Simulation summary

Compound; Space group; System; Method; Remark; Result; experiment
ordered Si0.75Ge0.25; P-4m2; -; PBEsol; -; "Hill shear modulus 59.46 GPa; Hill Young's modulus E_H 145.5 GPa; second-order elastic constant C11 175.1 GPa; second-order elastic constant C12 31.21 GPa; second-order elastic constant C13 57.66 GPa; second-order elastic constant C33 146.5 GPa"; -
rhombohedral Al4C3; R-3m; neutral V_Al (site 2 of 2), 28-atom simulation cell; PBE+D3; doubtful; "total spin magnetic moment of the cell 0.296 Bohr magnetons; largest single-site spin moment (m_max) 0.184 Bohr magnetons"; -
Cd3CoS2Se2; Amm2; -; PET-OMat-S (machine-learned potential); -; "isotropic aggregate V_S 1.880 km s⁻¹; Debye temperature (elastic) 212.9 K"; -
Cs2LiInCl6 (cesium lithium indium chloride); Fm-3m; -; LDA; -; calculated bandgap 2.7 eV; -
CrMo intermetallic; Pm-3m; -; LDA; doubtful; DOS within ~0.4 eV of E_F 0.708 states/eV per atom; -
As2O3; Fdd2; sheet, 3-layer stack; HSE06@PBE; -; electron affinity χ 1.8 eV; -
Ga2ScInO6 (gallium scandium indium oxide); R3; -; revPBE; -; conduction-band effective mass 0.31 m_0; -
BiNbC2 (bismuth niobium carbide); R3m; sheet, 1L; PBE+D3(BJ); -; cleavage energy E_cl 0.5 J/m²; -
Mg2BrCl3; C2/m; sheet, 2 layers; r2SCAN+rVV10; -; electron affinity χ 2.0 eV; -
WMoReS6; Cm; -; r2SCAN+D3(BJ); -; mean spacing of neighbouring layers 6.109 angstrom; -
vulcanite (CuTe); Pmmn; neutral O interstitial, 32-atom cell, Cu-rich; MACE-MPA-0 (machine-learned potential); doubtful: it includes the strain energy of another functional's geometry; formation enthalpy -0.1 eV; -
Cd2Zn3S3Te2; R3m; neutral Te vacancy (site 2 of 2), 30-atom cell, from the pure elements; r2SCAN; -; formation enthalpy 3.2 eV; -
CHf2N; R-3m; Sn_Hf, x_Sn = 7.14%; PBEsol; -; DOS within ~0.4 eV of E_F 0.235 states/eV per atom; -
FeAs4 (iron arsenide); C2/c; (001) slab, slab thickness = 20.7 Å; PBEsol; doubtful; "average nearest-neighbor distance 2.314 angstrom; distance between the top and bottom atomic planes of the slab 18.69 angstrom; closest atom–atom distance 2.211 angstrom"; -
ScGa3O6 (scandium gallium oxide); R3; -; LDA; doubtful; hole effective mass (harmonic mean over directions) 1.843 m_0; -
Nb2MoN3 (niobium molybdenum nitride); Cmcm; -; PET-MAD-S 1.6 (machine-learned potential); without LO-TO splitting; highest optical phonon frequency at Γ 638 cm^-1; -
AlN; Fm-3m; -; PBE; -; average volume per atom 8 Å^3/atom; AlN (P63mc): volume 10.43 Å³/atom (diffraction)
AsB2Sb; R3m; -; WC; -; ΔE_f 0.2 eV atom⁻¹; -
B2 CoFe(110) surface; -; slab thickness = 4.0 Å; PBE; -; "DOS within ~0.2 eV of E_F 0.792 states/eV per atom; spin polarization P close to the Fermi level -57.61 %; largest single-site spin moment (m_max) 2.871 Bohr magnetons"; -
Hf3S3SeTe2; P31m; sheet, 1L; LDA; doubtful; ionization energy 5.1 eV; -
galena (PbS); Fm-3m; (001) slab, slab thickness = 14.7 Å; PBEsol; -; ionization energy 4.3 eV; PbS (Fm-3m): ionisation energy 5 eV (photoemission threshold)
layered Li2MnO3; C2/m; neutral V_Li (site 3 of 3), 36-atom simulation cell; HSE06; -; "calculated largest energy gap near the Fermi level 3.356 eV; calculated HOMO-LUMO energy gap ΔE_HL 0.183 eV; total spin magnetic moment of the cell 1 Bohr magnetons; largest single-site spin moment (m_max) 2.867 Bohr magnetons"; undoped Li2MnO3 (C2/m): optical gap 2.03 eV (roughly, at an unstated temperature, from the optical absorption edge)
LaYCu2Sb4 (lanthanum yttrium copper antimonide); P4mm; neutral V_La, 32-atom simulation cell; PBEsol; -; "average outward displacement of the defect's nearest neighbors -0.061 angstrom; displacement d_max of the most displaced host atom 0.175 angstrom"; -
Ga3PAsSb; Cm; -; PET-MAD-S 1.6 (machine-learned potential); -; Debye temperature (elastic) 318.6 K; -